Computed values

compound & symmetry & functional & remark & result & experiment \\
\hline
GdO₄Rb₂Sc & Pnnm, no. 58 & r2SCAN+rVV10 & - & maximum magnetic moment on an individual atom 6.85 μ_B; saturation magnetic polarisation J_s 0.00 T; E(lowest non-FM order) − E(FM) -2 meV per magnetic atom & - \\
BiFeO₃ & Pcca, no. 54 & hybrid DFT (HSE06) & - & maximum magnetic moment on an individual atom 3.78 μ_B; saturation magnetic polarisation J_s 0.00 T; E(lowest non-FM order) − E(FM) -173 meV per magnetic atom & BiFeO3 (R3c): saturation magnetisation = 0.0013 T (298 K, approximate, epitaxial film of an antiferromagnet); BiFeO3 (R3c): ordered moment = 3.9 μB (for Fe, give or take 0.2, including the spin that spreads onto neighbouring oxygen, at 5 K, by inelastic neutron scattering, on a single crystal) \\
O₈Ru₃Sr₂ & C2/m, no. 12 & r2SCAN+rVV10 & - & maximum magnetic moment on an individual atom 1.09 μ_B; saturation magnetic polarisation J_s 0.00 T; E(lowest non-FM order) − E(FM) -69 meV per magnetic atom & - \\
EuPd₁₅Se₃₂ & P1, no. 1 & r2SCAN+rVV10 & the magnetic order is undecided & maximum magnetic moment on an individual atom 6.70 μ_B; saturation magnetic polarisation J_s 0.08 T; E(lowest non-FM order) − E(FM) 0.0 meV per magnetic atom & - \\
O₄UY & R3̄m, no. 166 & DFT (r2SCAN) & - & maximum magnetic moment on an individual atom 0.84 μ_B; saturation magnetic polarisation J_s 0.00 T; E(lowest non-FM order) − E(FM) -5 meV per magnetic atom & - \\
Fe₅Li₃Na₂O₁₀ & P2₁/m, no. 11 & r2SCAN+U+rVV10 & - & maximum magnetic moment on an individual atom 3.92 μ_B; saturation magnetic polarisation J_s 0.00 T; E(lowest non-FM order) − E(FM) -82 meV per magnetic atom & - \\
LiTe₃V₂ & P6₃22, no. 182 & r2SCAN+rVV10 & - & maximum magnetic moment on an individual atom 2.50 μ_B; saturation magnetic polarisation J_s 0.43 T; modulus of the electron spin polarization P(E_F) 92 %; E(lowest non-FM order) − E(FM) 17 meV per magnetic atom & - \\
Cu₃MnP₂ & R3̄m, no. 166 & DFT (r2SCAN) & - & maximum magnetic moment on an individual atom 3.98 μ_B; saturation magnetic polarisation J_s 0.00 T; modulus of the electron spin polarization P(E_F) 0.00 %; E(lowest non-FM order) − E(FM) -24 meV per magnetic atom & - \\
O₆Sr₂TiV & I4/mmm, no. 139 & hybrid DFT (HSE06) & - & maximum magnetic moment on an individual atom 0.75 μ_B; saturation magnetic polarisation J_s 0.00 T; E(lowest non-FM order) − E(FM) -15 meV per magnetic atom & - \\
Cu₁₆Gd₇O₃₂U & P2, no. 3 & r2SCAN+U & the magnetic order is undecided & maximum magnetic moment on an individual atom 6.90 μ_B; saturation magnetic polarisation J_s 0.60 T; E(lowest non-FM order) − E(FM) 0.0 meV per magnetic atom & - \\
Ba₄O₁₉Ru₆ & I23, no. 197 & SCAN & - & maximum magnetic moment on an individual atom 1.33 μ_B; saturation magnetic polarisation J_s 0.00 T; E(lowest non-FM order) − E(FM) -136 meV per magnetic atom & - \\
CoNi₁₂ReZn₂ & P4/mmm, no. 123 & DFT (r2SCAN) & - & maximum magnetic moment on an individual atom 2.09 μ_B; saturation magnetic polarisation J_s 0.36 T; modulus of the electron spin polarization P(E_F) 55 %; E(lowest non-FM order) − E(FM) 15 meV per magnetic atom & - \\